Q: What does PBE give for InGaS₃ [R3c, #161]?
A: The formation enthalpy is -0.50 eV per atom.

Task: estimate the PBEsol result for L12 AuCu₃ [Pm3̄m, #221] (under uniaxial strain of +3% in the [001] direction).
Answer: ρ_calc 12.48 g/cm^3, average distance from each atom to its closest neighbor 2.597 Å, minimum first-shell distance around Au 2.597 Å, maximum first-shell bond length around gold 2.651 Å and average strain perpendicular to the loading direction -1.108 %

Task: estimate the PET-MAD-S 1.6 (machine-learned potential) result for rock-salt ZrC [Fm-3m].
Answer: V/N 13.2 Å^3/atom
In experiments on ZrC (Fm-3m), the volume is 12.98 Å³/atom (298 K, diffraction).

Task: estimate the GFN1-xTB (tight binding) result for Sn2GeSi [P3m1].
Answer: V/N 27.6 Å^3/atom

Q: What does PBE give for MnPt₄Ni₃ [P4mm, #99]?
A: The V/N is 13.7 Å^3/atom.

Q: What does PBEsol give for GeGaSb₃Te₇ [P3m1, #156] (remark: doubtful: it includes the strain energy of another functional's geometry)?
A: The formation enthalpy is -0.14 eV per atom.

Q: What does MACE-MPA-0 (machine-learned potential) give for Ba₃SnTa₂O₉ [P3̄m1, #164]?
A: The V/N is 16.1 Å^3/atom.

Q: What does PET-OMat-S (machine-learned potential) give for PbAl₂Te₄ [I422, #97]?
A: The V/N is 33.3 Å^3/atom.

Task: estimate the PBEsol result for VWCrN₃ [P3m1, #156].
Answer: electronic DOS in a window of about ±0.2 eV centered on the Fermi energy 0.603 states/eV per atom

Q: What does MACE-MPA-0 (machine-learned potential) give for CoRuSn4 [P4/mmm]?
A: The G_VRH is 29.94 GPa, the Young's modulus E in the Hill approximation is 81.22 GPa, the second-order elastic constant C11 is 128.9 GPa, the second-order elastic constant C12 is 77.01 GPa, the second-order elastic constant C13 is 74.53 GPa and the second-order elastic constant C33 is 140.0 GPa.

Q: What does PBE give for Lu₅Co₁₉B₂C₄ [P6/mmm, #191]?
A: The net spin moment is 0.39 Bohr magnetons per atom.

Task: estimate the r2SCAN result for rutile IrO₂ ([110] axis strained by -3%, remaining dimensions unchanged).
Answer: lowest Γ-point phonon frequency excluding acoustic modes (imaginary reported as negative) 157.9 cm-1